Simulation summary

As measured, unstrained CeO2 (Fm-3m) has a density of 7.3 g/cm³ (approximate). According to DFT-r2SCAN, ceria (CeO$_2$) (-2% biaxial strain in the (001) plane) has a mass density of 7.324 g/cm3, a mean NN distance of 2.332 Å, a shortest O nearest-neighbour distance of 2.332 Å, a first-shell O bond distance (max.) of 2.332 Å and a strain perpendicular to the (001) plane of 1.234 %. Measurements on ZnSe (P63mc) find a density of 5.26 g/cm³ (wurtzite, 300 K) and a = 4.01, c = 6.54 Å (wurtzite). At the DFT-PBEsol level, wurtzite zinc selenide in P6$_3$mc shows a mass density of 5.369 g/cm3, a mean NN distance of 2.437 Å, an a of 3.974 Å, a cell length c of 6.530 Å and a mean Zn-site bond distance (CN = 4) of 2.438 Å. Experimentally, BaWO4 (I41/a) has a density of 6.4 g/cm³ (tetragonal). At the DFT-PBEsol level, scheelite-type barium tungstate in I4$_1$/a (remark: doubtful) shows a mass density of 6.481 g/cm3. Measurements on YBi2O4I (P4/mmm) find a = 3.898, c = 9.552 Å (diffraction). According to DFT-PBEsol, YBi$_2$O$_4$I in P4/mmm has a mass density of 8.042 g/cm3, a mean NN distance of 2.424 Å, an a of 3.897 Å, a cell length c of 9.488 Å and a mean I-site bond distance (CN = 20) of 3.773 Å. At the DFT-PBEsol level, SrCaCd4P4 in C2/m shows a mass density of 5.182 g/cm3, a mean NN distance of 2.683 Å, an a of 15.96 Å, a cell length b of 4.288 Å, a cell length c of 7.417 Å and a β angle of the conventional unit cell of 117.7 deg. In the lab, unstrained ZnS (α, cubic, F-43m) shows a density of 4.09 g/cm³ (293 K). According to DFT-PBEsol, zinc-blende ZnS in F-43m (+1.5% uniaxial strain along [001]) has a mass density of 4.190 g/cm3, a mean NN distance of 2.323 Å, a shortest S nearest-neighbour distance of 2.323 Å, a first-shell S bond distance (max.) of 2.323 Å and a strain averaged over the two transverse directions of -0.559 %. According to DFT-PBEsol, AgSn in I4$_1$/amd has a mass density of 8.992 g/cm3, a mean NN distance of 3.035 Å, an a of 4.291 Å, a cell length c of 9.088 Å and a mean Sn-site bond distance (CN = 12) of 3.095 Å. At the DFT-PBEsol level, Pd$_2$BC$_2$ in I4/mmm shows a mass density of 8.089 g/cm3, a mean NN distance of 1.714 Å, an a of 3.158 Å, a cell length c of 10.20 Å and a mean Pd-site bond distance (CN = 5) of 2.212 Å. Experimentally, LiGaSe2 (I-42d) has a = 5.861, c = 10.728 Å (powder X-ray diffraction). Experimentally, LiGaSe2 (Pna21) has a density of 4.24 g/cm³ (single crystal, calculated from X-ray cell). According to DFT-PBEsol, chalcopyrite lithium gallium selenide has a mass density of 4.226 g/cm3, a mean NN distance of 2.441 Å, an a of 5.848 Å, a cell length c of 10.78 Å and a mean Se-site bond distance (CN = 4) of 2.469 Å. Experimentally, ScP (Fm-3m) has a density of 3.364 g/cm³ (X-ray) and a = 5.312 Å (X-ray diffraction). According to DFT-PBEsol, rock-salt scandium phosphide has a mass density of 3.485 g/cm3, a mean NN distance of 2.625 Å, an a of 5.250 Å and a mean P-site bond distance (CN = 6) of 2.625 Å. At the DFT-PBEsol level, HfZr2NbN4 in I-4m2 shows a mass density of 9.315 g/cm3, a mean NN distance of 2.239 Å, an a of 4.496 Å, a cell length c of 8.992 Å and a mean Nb-site bond distance (CN = 6) of 2.248 Å. In the lab, RbYS2 (R-3m) shows a = 4.044, c = 22.827 Å (302 K, diffraction). At the DFT-PBEsol level, RbYS$_2$ in R$\bar{3}$m shows a mass density of 3.747 g/cm3, a mean NN distance of 2.877 Å, an a of 4.018 Å, a cell length c of 22.68 Å and a mean Rb-site bond distance (CN = 6) of 3.278 Å. At the DFT-PBEsol level, CdMgSSe in P3m1 shows a mass density of 4.050 g/cm3, a mean NN distance of 2.497 Å, an a of 4.173 Å, a cell length c of 6.737 Å and a mean Mg-site bond distance (CN = 4) of 2.526 Å. At the DFT-PBEsol level, SrLi in Pm$\bar{3}$m shows a mass density of 2.144 g/cm3, a mean NN distance of 3.623 Å, an a of 4.184 Å and a mean Li-site bond distance (CN = 8) of 3.623 Å. According to DFT-PBEsol, MgCdO2 in P4/mmm has a mass density of 6.043 g/cm3, a mean NN distance of 2.262 Å, a mean interatomic distance between cadmium and its 6 nearest neighbouring atoms of 2.263 Å and a mean interatomic distance between magnesium and its 6 nearest neighbouring atoms of 2.263 Å. At the DFT-PBEsol level, Ag3Pt in Pm-3m shows a mass density of 13.37 g/cm3, a mean NN distance of 2.835 Å, an a of 4.009 Å, a mean interatomic distance between platinum and its 12 nearest neighbouring atoms of 2.835 Å and a mean interatomic distance between silver and its 12 nearest neighbouring atoms of 2.835 Å. At the DFT-PBEsol level, TaZrC$_2$ in P4/mmm shows a mass density of 10.48 g/cm3, a mean NN distance of 2.268 Å, an a of 3.216 Å, a cell length c of 4.536 Å and a mean Zr-site bond distance (CN = 6) of 2.272 Å. According to DFT-PBEsol, Hf$_3$VN$_4$ in P4/mmm has a mass density of 12.31 g/cm3, a mean NN distance of 2.151 Å, an a of 3.131 Å, a cell length c of 8.841 Å and a mean V-site bond distance (CN = 6) of 2.198 Å. According to DFT-r2SCAN, RhGa$_3$ in Pm$\bar{3}$m has a mass density of 8.819 g/cm3, a mean NN distance of 2.749 Å, an a of 3.888 Å and a mean Ga-site bond distance (CN = 12) of 2.749 Å. As measured, unstrained TiH2 (fcc, Fm-3m) has a density of 3.75 g/cm³. According to DFT-r2SCAN, cubic titanium hydride (+2% biaxial strain in the (001) plane) has a mass density of 3.904 g/cm3, a mean NN distance of 1.905 Å, a shortest H nearest-neighbour distance of 1.905 Å, a first-shell H bond distance (max.) of 1.905 Å and a strain perpendicular to the (001) plane of -4.543 %. At the DFT-PBEsol level, Sr$_4$Te$_3$O in Pm$\bar{3}$m shows a mass density of 4.766 g/cm3, a mean NN distance of 3.196 Å, an a of 6.391 Å, a mean interatomic distance between oxygen and its 6 nearest neighbouring atoms of 3.196 Å and a mean interatomic distance between tellurium and its 6 nearest neighbouring atoms of 3.196 Å. At the DFT-PBEsol level, Ru2GeHf in P4/mmm shows a mass density of 12.54 g/cm3, a mean NN distance of 2.668 Å, an a of 3.147 Å, a cell length c of 6.060 Å and a mean Hf-site bond distance (CN = 8) of 2.744 Å. When YMg (Pm-3m) is measured, a = 3.79 Å (CsCl type, 298 K). According to DFT-PBEsol, B2 YMg has a mass density of 3.545 g/cm3, a mean NN distance of 3.254 Å, an a of 3.757 Å and a mean Mg-site bond distance (CN = 8) of 3.254 Å. At the DFT-PBEsol level, LiCu$_2$Zn in Fm$\bar{3}$m shows a mass density of 6.871 g/cm3, a mean NN distance of 2.501 Å, an a of 5.777 Å and a mean Zn-site bond distance (CN = 8) of 2.501 Å.